DFT results

## 4H-tin disulfide, atomically thin sheet, 4L
PBE+D3(BJ) results
remark: doubtful
ionization energy: 6.6 eV
measured: SnS2 (P-3m1): ionisation energy = 6.54 eV

## BeTeO4 [No. 82], Au-for-Be substitution, substituted fraction x = 1/5
r2SCAN results
substitution energy: 7.3 eV

## PdAu [No. 166], neutral vacancy on the Pd sublattice, 32-atom supercell, Au-rich conditions
optB88-vdW results
remark: doubtful: it includes the strain energy of another functional's geometry
defect formation energy: 1.2 eV

## AgCu [P4/nmm]
PBEsol results
energy of formation: 0.1 eV/atom

## Mg4CdSe5 [No. 160]
PET-MAD-S 1.6 (machine-learned potential) results
remark: without LO-TO splitting
top optical phonon: 331 cm-1

## germanium phosphide [No. 12], atomically thin sheet, 1-layer slab
LDA results
electron affinity: 4.0 eV

## ThAl2 [No. 227], Ge-for-Al substitution, substituted fraction x = 1/16
LDA results
density of states within about 0.4 eV of the Fermi level: 0.816 states/eV per atom

## LaNi2P2 (100) surface [No. 139], film 8.0 angstroms in thickness
PBE results
mean distance to the nearest neighbour: 2.366 Å
distance between the film's outermost nuclei: 6.256 Å
shortest distance between two atoms: 2.191 Å

## YPtGa3 [No. 119], neutral vacancy on the Ga sublattice (4-fold site), 25-atom supercell, referenced to the pure elements
r2SCAN+D3(BJ)-ATM results
remark: doubtful: it includes the strain energy of another functional's geometry
defect formation energy: 0.7 eV

## InGaPSb [No. 156], Cd-for-In substitution, substituted fraction x = 1/9
PBEsol results
lattice constant a: 4.161 Å
lattice constant c: 7.124 Å
mean distance from the doped site to its 4 nearest neighbours: 2.659 Å
change in volume per atom: -1.014 %

## BaSrBi (010) surface [No. 44], film 10.4 angstroms in thickness
PBEsol results
surface energy: 0.4 J/m2

## Heusler VNi2Sn [Fm-3m]
PBE results
volume: 14 Å³/atom
measured: volume = 13.74 Å³/atom (diffraction)

## PdNi [No. 12], neutral Pd-on-Ni antisite (next to 5 Ni and 7 Pd), 24-atom host supercell
PBEsol results
mean outward shift of the defect site's first shell of neighbours: 0.044 Å
largest shift of a host atom: 0.097 Å

## InAl3O6 [R3], neutral Al vacancy (site 1 of 3), 40-atom cell
PBEsol results
mean outward shift of the defect site's first shell of neighbours: 0.200 Å
largest shift of a host atom: 0.417 Å

## InSbSeTe2 [No. 160], atomically thin sheet, 2L
PBE+D3(BJ) results
hole mass (harmonic mean over directions): 0.288 m_e

## Zn6SeTe5 (100) surface [No. 5], film 19.1 angstroms in thickness
HSE06@PBE results
computed band gap: 2.3 eV

## NbZn3, thin (111)-oriented layer, ~9 Å thick, outermost Zn replaced by Ir
AM05 results
density of states within about 0.2 eV of the Fermi level: 0.728 states/eV per atom

## HfZrCl8 [No. 3]
MACE-MPA-0+D3(BJ) (machine-learned potential) results
shear modulus (Hill average): 7.33 GPa
Young's modulus (Hill average): 18.64 GPa
Poisson's ratio (Hill average): 0.271

## CdI2-type hafnium diselenide, Ta-for-Hf substitution, substituted fraction x = 1/9
PBE+D3(BJ) results
lattice constant a: 3.685 Å
lattice constant c: 6.132 Å
mean distance from the doped site to its 6 nearest neighbours: 2.604 Å
change in volume per atom: -2.188 %

## 3C-silicon carbide
CHGNet 0.3.0 (machine-learned potential) results
volume: 10 Å³/atom
measured: volume = 10.35 Å³/atom (diffraction)

## monoclinic ferroelectric SnPS3
HSE06 results
computed widest gap near the Fermi level: 2.527 eV
computed gap between filled and empty levels: 2.527 eV

## HfTaSe4 [P2/m], sheet, 1 layer
LDA results
work function: 5.1 eV

## silver, thin (0001)-oriented layer, ~14 Å thick, outermost Ag replaced by In
WC results
density of states within about 0.2 eV of the Fermi level: 0.331 states/eV per atom

## low quartz (silica), (0001) surface, film 12.7 angstroms in thickness
HSE06@PBE results
ionization energy: 9.7 eV
measured: SiO2 (amorphous): ionisation energy = 9.4 eV

## GaAl2As3 [No. 44]
PBE results
computed smallest direct gap: 1.199 eV

## 4H-zinc sulfide (10-10) surface [No. 186], film 10.0 angstroms in thickness
PBEsol+D3 results
remark: doubtful: it includes the strain energy of another functional's geometry
surface energy: 0.9 J/m2

## GeSi2N4 [No. 11], C-for-N substitution (site 3 of 4), substituted fraction x = 1/16
PBEsol results
lattice constant a: 7.769 Å
lattice constant b: 2.985 Å
lattice constant c: 7.771 Å
mean distance from the doped site to its 3 nearest neighbours: 1.839 Å
change in volume per atom: 1.236 %

## TaAl12, thin (001)-oriented layer, ~8 Å thick, outermost Al replaced by Ag
PBE results
remark: doubtful
density of states within about 0.2 eV of the Fermi level: 0.546 states/eV per atom

## TiMoSe2Te2 [No. 156], neutral Se-on-Mo antisite, 24-atom host supercell
rev-vdW-DF2 results
mean outward shift of the defect site's first shell of neighbours: 0.183 Å
largest shift of a host atom: 0.241 Å

## CSi2 (100) surface [No. 44], film 9.7 angstroms in thickness
RPBE results
surface energy: 1.4 J/m2

## In8TeSeS6 [No. 8], neutral Se-on-S antisite (site 4 of 4), 32-atom supercell, referenced to the pure elements
PET-OMAD-S (machine-learned potential) results
remark: doubtful: it relaxed to a cell whose proportions differ from the given one's by over 8%
defect formation energy: 0.1 eV

## boron antimonide, Si-for-B substitution in a sheet, substituted fraction x = 1/16
PBEsol results
computed widest gap near the Fermi level: 0.279 eV
computed gap between filled and empty levels: 0.067 eV